First-principles data

Ba₂SnTiO₆ (P4/mmm); MS2; atomic volume 13.4 Å^3/atom
BaSrRu₂O₆ (Amm2), under biaxial strain of -0.5% in the (010) plane; DFT-PBEsol; atomic volume 12.3 Å^3/atom
orthorhombic Cu2GeSe3 (Imm2), +1% biaxial strain in the (001) plane; PET-OMat-S (machine-learned potential); atomic volume 22.5 Å^3/atom; vs measured: unstrained Cu2GeSe3 (Cc): volume = 21.48 Å³/atom (293 K, diffraction)
Ni (Im-3m); DFT-PBEsol; atomic volume 10.5 Å^3/atom; vs measured: Ni (Fm-3m): volume = 10.94 Å³/atom (293 K, diffraction)
Cu2Te (Fm-3m); DFT (LDA); atomic volume 18.3 Å^3/atom
Ga₄AlBN₆ (P3m1); DFT-r2SCAN; atomic volume 10.3 Å^3/atom
VPtSe4 (P-3m1); PBE+D3(BJ); atomic volume 20.0 Å^3/atom
TeSe (P4/mmm), uniaxial strain ∥ [110]: -1.5%; PBEsol+SOC; atomic volume 26.3 Å^3/atom